a hybrid's calculation of manganese's light (HSE06 ΔSCF on r2SCAN+U's structure, scaled to measurement) predicts that K2CdP2O7 (C2/c) has an energy of Mn²⁺'s emission of 2.22 eV.
PBE gives the (0001) surface of SrAlGe (P-6m2) a surface energy of 0.78 J/m2.
r2SCAN gives SnSr (No. 63) a formation energy of -0.80 eV/atom.
r2SCAN+rVV10 gives the (001) facet of Cl4F3Pb2Tl (No. 12) a surface energy of 0.06 J/m2.
r2SCAN predicts that SrBe2Si2O7 (Pmn21) has a magnetic moment of 0.00 μB/atom.
PBE gives NbRh5 (R-3m) a volume of 14.5 Å³/atom.
r2SCAN gives yttrium tungstate (No. 155) a density of 4.16 g/cm³, an energy above competing phases of 34 meV/atom and a cohesive energy of 6.73 eV/atom. As measured, Y2W3O12 (Pbcn) has a density of 4.4 g/cm³.
PBEsol predicts that ZrO2: monoclinic ZrO2 with 2 C and 1 Y added, and 1 Zr removed, in charge state −1, structure 2a2569 has an energy from the start of 0.15 eV.